Q: What does GGA-PBEsol give for tetragonal BiGaO2S (P4mm, #99)?
A: The softest optical mode frequency at q = 0 (negative if unstable) is 110.5 cm-1, the relative permittivity ε_r (electronic contribution, averaged over directions) is 7.219, the directionally averaged long-wavelength refractive index is 2.687 and the birefringence (n_e − n_o) is -0.316.

Task: estimate the r²SCAN result for YAsTe (Pnma) (+4.5% shear strain between [001] and [100]) (remark: doubtful: the cells may differ in a second way, such as a distortion that only some of them made, so their differences needn't come from the stated change).
Answer: E(ε) − E(0) 2.943 meV/atom and shear stress 1.065 GPa

Task: estimate the r2SCAN+SOC result for Ag8CuBi3 (P3m1).
Answer: average volume per atom 21.3 Å³/atom

Task: estimate the PET-MAD-S 1.6 (machine-learned potential) result for Sr4In2Hg6Sn3Ge5 (Fmm2).
Answer: E_f -0.27 eV/atom

Q: What does HSE give for trigonal CaRhO6Br (P312, #149) (under biaxial strain of -1.2% in the (0001) plane)?
A: The average volume per atom is 12.0 Å³/atom.

Task: estimate the MGGAC result for Cr7Ir (P4/mmm) (remark: doubtful).
Answer: calculated E_g 0.00 eV

Q: What does DFT-LDA give for carbon dioxide phase I?
A: The average volume per atom is 12.4 Å³/atom.
Experimentally, it has a volume of 14.82 Å³/atom (150 K, diffraction).

Task: estimate the M06-SX result for monoclinic MnPdSeS3 (Cm, #8) (+1.6% [010] uniaxial strain).
Answer: calculated E_g 0.00 eV

Q: What does DSH give for rhombohedral Rb3SbF6 (R3, #146)?
A: The calculated E_g is 8.32 eV.

Q: What does r2SCAN+rVV10 give for Ta3WTi2C6 (P-3m1) (+1% uniaxial strain along [11-20], other dimensions held)?
A: The density of states within about 0.4 eV of the Fermi energy is 0.317 states/eV per atom, the E(ε) − E(0) is 1.988 meV/atom and the σ (uniaxial, tension positive) is 5.826 GPa.

Q: What does r²SCAN give for orthorhombic titanium monosilicide (TiSi) (Cmmm, #65)?
A: The incompressibility is 137 GPa.

Q: What does AM05 give for tetragonal Hf3Ni4 (I4/mmm, #139) (in the unit cell of Ti3Ni4)?
A: The density of states within about 0.2 eV of the Fermi energy is 0.684 states/eV per atom.

Q: What does GGA-PBEsol give for Co5Si (Cmmm) (spins ferromagnetic)?
A: The density of states within about 0.4 eV of the Fermi energy is 1.296 states/eV per atom, the DOS spin polarization near E_F is -33.82 % and the maximum local spin moment is 1.263 μ_B.

Task: estimate the optB86b-vdW result for tetragonal W3Si2 (P4/mbm, #127) (under biaxial strain of +2% in the (001) plane, other dimensions fixed).
Answer: density of states within about 0.2 eV of the Fermi energy 0.554 states/eV per atom

Q: What does HSE give for monoclinic Sr2AgAuO4 (C2/m, #12)?
A: The electron effective mass m* is 1.02 m₀.

Q: What does mBJ give for wolframite-type nickel molybdate (20 GPa)?
A: The magnetic moment is 0.33 μB per atom.

Q: What does PBEsol+DMFT give for tetragonal Nb2Mn3Al (P4/mmm, #123) (in the unit cell of V2Mn3Al)?
A: The maximum long-time d-shell magnetic moment in the paramagnetic phase is 1.072 μ_B, the maximum instantaneous local moment of a d shell is 2.213 μ_B and the quasiparticle mass renormalization is 1.962.

Task: estimate the r²SCAN result for trigonal In4Al2NAs5 (P3m1, #156) (under biaxial strain of -3% in the (0001) plane, other dimensions fixed).
Answer: avg. NN distance r_NN 2.369 Å, minimum first-shell distance around In 2.351 Å and maximum distance from In to its first-shell neighbors 2.602 Å

Q: What does HSE give for rhombohedral NbAs6O12 (R-3, #148)?
A: The density of states within about 0.4 eV of the Fermi energy is 0.216 states/eV per atom.

Q: What does r²SCAN give for α-Bi2O3 (P21/c) (-2% uniaxial strain along [100])?
A: The cell parameter a is 5.763 Å, the unit-cell parameter b is 8.290 Å, the cell length c is 7.497 Å, the D_calc is 9.328 g cm⁻³, the avg. NN distance r_NN is 2.158 Å and the minimum first-shell distance around Bi is 2.133 Å.
Experimentally, Bi2O3 (alpha, monoclinic, P21/c) has a = 5.849, b = 8.164, c = 7.504 Å (300 K, synchrotron powder XRD, on the paper's own axes). Experimentally, unstrained Bi2O3 (α (bismite), P21/c) has a density of 9.37 g/cm³ (calculated from unit cell, X-ray density).

Task: estimate the DFT-LDA result for SiSn (P3m1) (-0.75% biaxial strain in the (0001) plane).
Answer: calculated minimum direct band gap 0.486 eV

Task: estimate the SevenNet-l3i5 (machine-learned potential) result for Ba2TcS4 (I4/mmm) (remark: without LO-TO splitting).
Answer: highest phonon wavenumber at q = 0 (without LO–TO splitting) 326 cm-1

Task: estimate the GGA-PBEsol result for tetragonal Sc4Mn4PbSi3 (I4mm, #107) (FM).
Answer: average volume per atom 16.6 Å³/atom

Task: estimate the GGA-PBEsol result for monoclinic Ag3LaGa2O6 (C2/m, #12) (-1% [100] uniaxial strain).
Answer: E(ε) − E(0) 0.605 meV/atom and σ (uniaxial, tension positive) -1.401 GPa